Formula & Space group & System & Method & Remark & Result & measured \\
\hline
chalcopyrite AgTlSe$_2$ & - & -2.25% isotropic strain within the (100) plane & hybrid DFT (HSE06) & - & strain energy 3.716 meV per atom; avg. in-plane stress (+ = tension) -0.917 GPa & - \\
cubic NiGe$_2$ & Fm$\bar{3}$m & lattice parameters set to NiSi$_2$ values & DFT (PBEsol) & - & DOS near E$_F$ (about ±0.2 eV) 0.310 states/eV per atom; mean Fermi speed 8.042 10⁵ m/s; maximum site-projected spin moment 0.000 μ_B; Drude plasma energy ħω_p averaged over directions 6.774 eV; direction-averaged resistivity scaling figure of merit (ρ$_{0λ}$) 10.00 10⁻¹⁶ Ω m² & - \\
orthorhombic B$_5$N$_3$AsP & Amm2 & - & hybrid DFT (HSE06) & - & mean atomic volume 10.5 Å3/atom & - \\
In2P2S2Te3Se3 & P1 & - & hybrid DFT (HSE06) & - & calculated bandgap 1.76 eV & - \\
orthorhombic Mg$_2$ZnSTe$_2$ & Imm2 & - & DFT (PBEsol) & without LO-TO splitting & ω$_{max}$(Γ) 325 cm^-1 & - \\
Ga7AlN5As3 & P3m1 & - & HSEsol & - & DOS near E$_F$ (about ±0.4 eV) 0.054 states/eV per atom & - \\
tetragonal LaVO$_4$ & - & - & DFT (r2SCAN) & - & mean atomic volume 15.2 Å3/atom & LaVO4 (P21/c): volume = 13.90 Å³/atom (293 K, diffraction) \\
monoclinic IrRhP$_2$S$_2$ & P2$_1$ & - & DFT (r2SCAN) & - & calculated bandgap 1.90 eV & - \\
hexagonal YScCO & P6$_3$mc & - & hybrid DFT (HSE06) & - & wavenumber of the lowest-lying optical phonon at the Brillouin zone centre (negative if imaginary) 81.52 cm^-1 & - \\
tetragonal SrPbS$_2$ & P4/mmm & - & PET-OMat-S (machine-learned potential) & - & ΔH$_f$ -1.36 eV atom⁻¹ & - \\
tetragonal Ga$_2$SnS & I$\bar{4}$2d & - & HSEsol+SOC & - & effective mass of electrons 0.07 m_e & - \\
monoclinic MgZnSn$_2$As$_4$ & Pc & lattice parameters set to MgZnGe$_2$As$_4$ values & PET-OMat-S (machine-learned potential) & without LO-TO splitting & ω$_{max}$(Γ) 340 cm^-1 & - \\
monoclinic ordered PbSe$_{0.5}$S$_{1.5}$ & Pm & - & hybrid DFT (HSE06) & - & highest Γ-point phonon frequency of the simulation cell 505.9 cm^-1 & - \\
orthorhombic Nb$_2$Ru$_2$CN$_2$ & Imm2 & - & DFT (PBEsol) & - & ΔH$_f$ -0.29 eV atom⁻¹ & - \\
SrMg2H6 & P4/mmm & at 16 GPa & DFT (r2SCAN) & - & mean atomic volume 10.0 Å3/atom & - \\
trigonal Mg$_2$Pd$_3$Sb & P$\bar{3}$m1 & - & DFT (PBEsol) & - & ΔH$_f$ -0.65 eV atom⁻¹ & - \\
Nb4TiCN4 & P-6m2 & - & r²SCAN-L & - & ΔH$_f$ -1.16 eV atom⁻¹ & - \\
tetragonal CaAgCu & P4/nmm & - & DFT (r2SCAN) & - & ρλ along the c-axis 39.99 10⁻¹⁶ Ω m² & - \\
trigonal CsRb$_2$At$_3$ & P$\bar{3}$m1 & +0.5% isotropic strain within the (0001) plane & MS0 & - & strain energy 0.078 meV per atom; avg. in-plane stress (+ = tension) 0.052 GPa & - \\
orthorhombic BaSr$_2$MgTe$_4$ & Cmmm & - & DFT (r2SCAN) & - & wavenumber of the lowest-lying optical phonon at the Brillouin zone centre (negative if imaginary) 48.03 cm^-1; relative permittivity ε$_r$ (electronic contribution, averaged over directions) 5.914; static refractive index n(0) averaged over directions 2.432 & - \\
Sc5AlN6 & P2/m & - & hybrid DFT (HSE06) & - & calculated E$_g$ (direct) 1.174 eV & - \\
HgZn2SeTe2 & Imm2 & - & HISS & - & wavenumber of the lowest-lying optical phonon at the Brillouin zone centre (negative if imaginary) 33.42 cm^-1 & - \\
Ge7Si9 & P3m1 & - & DFT (PBEsol) & doubtful & κ$_L$ (⊥ c, 300 K) 63.19 W m⁻¹ K⁻¹ & - \\
Ni2Cu2Ge & P-3m1 & - & hybrid DFT (HSE06) & doubtful: it includes the strain energy of another functional's geometry & ΔH$_f$ 0.03 eV atom⁻¹ & - \\
monoclinic La$_2$Hf$_2$O$_7$ & C2/m & - & hybrid DFT (HSE06) & - & lattice parameter a 7.084 angstrom; b-axis lattice constant 10.11 angstrom; lattice parameter c 5.642 angstrom; density 6.249 g/cm³; mean nearest-neighbour (NN) spacing 2.045 angstrom; lattice angle β of the conventional cell 100.9 deg & La2Hf2O7 (pyrochlore, Fd-3m): density = 7.84 g/cm³ \\
hexagonal Y$_2$Ni$_2$GeSi & P$\bar{6}$m2 & - & DFT (r2SCAN) & doubtful: it relaxed to a cell whose proportions differ from the given one's by over 8% & wavenumber of the lowest-lying optical phonon at the Brillouin zone centre (negative if imaginary) 83.55 cm^-1 & - \\
GaAsS4 & I-4, tetragonal & - & DFT (PBEsol) & - & wavenumber of the lowest-lying optical phonon at the Brillouin zone centre (negative if imaginary) 79.30 cm^-1; relative permittivity ε$_r$ (electronic contribution, averaged over directions) 6.440; static refractive index n(0) averaged over directions 2.538; extraordinary minus ordinary refractive index 0.088 & - \\
W2RuAl & Cmmm & - & DFT (r2SCAN) & - & DOS near E$_F$ (about ±0.2 eV) 0.770 states/eV per atom; Drude plasma energy ħω_p averaged over directions 6.125 eV; direction-averaged resistivity scaling figure of merit (ρ$_{0λ}$) 7.432 10⁻¹⁶ Ω m² & - \\
tetragonal In$_2$GaAlSb$_4$ & I$\bar{4}$ & - & DFT (r2SCAN) & - & hole effective mass (harmonic mean over directions) 0.086 m_e; highest Γ-point phonon frequency of the simulation cell 308.2 cm^-1 & - \\
monoclinic SrC$_2$N$_2$Se$_2$ & C2/c & lattice parameters set to CaC$_2$N$_2$Se$_2$ values & DD-RSH-CAM & - & calculated E$_g$ (direct) 5.461 eV & - \\
tetragonal Au$_2$AgZn & P4/mmm & - & DFT (r2SCAN) & - & wavenumber of the lowest-lying optical phonon at the Brillouin zone centre (negative if imaginary) 59.33 cm^-1 & - \\
tetragonal CsKHgO$_2$ & I4mm & - & SevenNet-l3i5+D3(BJ) (machine-learned potential) & - & ΔH$_f$ -1.10 eV atom⁻¹ & - \\